Calculated properties

When cubic hafnium(IV) nitride [I-43d] is calculated with r2SCAN+D4, the calculated energy gap is 1.35 eV. In the lab, Hf3N4 (I-43d) shows a band gap of 2.05 eV (soft X-ray absorption and emission spectroscopy).
We ran B3LYP on tetragonal Na2MnGe2Se6 [I4/mcm] (on the r2SCAN+rVV10 structure) and found that its calculated energy gap is 2.62 eV. Measurements on it find an optical gap of 1.93 eV (an indirect gap, at an unstated temperature, by UV-vis-NIR spectroscopy).
We ran CAM-B3LYP on monoclinic Bi2CdS4 [C2/m] (on the r2SCAN+rVV10 structure) and found that its calculated energy gap is 4.41 eV.
When pseudobrookite magnesium dititanate (on the r2SCAN structure) is calculated with r2SCAN0, the calculated energy gap is 5.56 eV. Experimentally, MgTi2O5 (Cmcm) has a band gap of 3.6 eV (298 K).
When monoclinic indium(III) bromide (InBr3) [C2/m] is calculated with HSE06, the calculated energy gap is 4.00 eV.
When orthorhombic K3Cu3Th2S7 [Cmcm] (on the r2SCAN structure) is calculated with PBE0, the calculated energy gap is 3.04 eV. Measurements on K3Cu3Th2S7 (Cmcm) find an optical gap of 2.49 eV (at an unstated temperature, by optical spectroscopy).
We ran DD-r2SCANH with spin-orbit coupling on monoclinic AuTeI [P2_1/c] (on the r2SCAN+rVV10 structure) and found that its calculated energy gap is 1.21 eV. As measured, it has an optical gap of 0.9 eV (approximate value, spectral reflectance).
When neodymium orthoferrite (NdFeO3) is calculated with BEEF-vdW (remark: 4f levels left out), the calculated energy gap is 0.87 eV. In experiments on it, the optical gap is 2.06 eV (orthorhombic).
When rock-salt PbSe [Fm-3m] is calculated with HSE06+D3, the calculated energy gap is 0.57 eV. Experimentally, it has a band gap of 0.27 eV (cubic, 300 K).
We ran DD-RSH-CAM on pyrite iron disulfide [Pa-3] (on the r2SCAN structure) and found that its calculated energy gap is 2.39 eV.
When β-triniobium octabromide is calculated with vdW-DF2, the calculated energy gap is 0.35 eV. As measured, Nb3Br8 (R-3m) has an optical gap of 0.37 eV (layer-dimerized low-temperature phase, single crystal, FTIR transmission spectroscopy).
When orthorhombic germanium monosulfide [Pnma] is calculated with LDA, the calculated energy gap is 0.71 eV. When it is measured, the band gap is 1.56 eV (orthorhombic layered alpha-GeS, 300 K, optical absorption).
We ran HSE06 on triclinic CsCuS6 [P-1] and found that its calculated energy gap is 2.30 eV. Experiment gives CsCuS6 (P-1) a band gap of 2.2 eV.
We ran HSE06 with spin-orbit coupling on C [Fd-3m] (on the r2SCAN structure) and found that its calculated energy gap is 5.30 eV. When C (Fd-3m) is measured, the band gap is 5.33 eV (diamond).
When tetragonal potassium superoxide is calculated with HSEsol, the calculated energy gap is 2.13 eV.
We ran r2SCAN0 on monoclinic Sr2CaWO6 [P2_1/c] (on the r2SCAN structure) and found that its calculated energy gap is 5.68 eV. Measurements on it find a band gap of 3.51 eV (double perovskite, powder, optical gap quoted from earlier work).